CdMg₂Se₆Zn₃ [P3m1] | r2SCAN meta-GGA (remark: without LO-TO splitting) | ω_max(Γ) 332 cm-1
HgMgTe₂ [I-42d] | PET-OMat-S (machine-learned potential) (remark: without LO-TO splitting) | ω_max(Γ) 243 cm-1
γ-Ge₃N₄, +1.5% uniaxial strain along [111] | r2SCAN meta-GGA (remark: without LO-TO splitting) | ω_max(Γ) 839 cm-1 [expt.: unstrained Ge3N4 (Fd-3m): highest zone-centre phonon = 854 cm⁻¹ (polycrystal, Raman)]
CGe₃Si₂ [P3m1], +0.5% biaxial strain in the (10-10) plane | GFN1-xTB (tight binding) (remark: without LO-TO splitting) | ω_max(Γ) 696 cm-1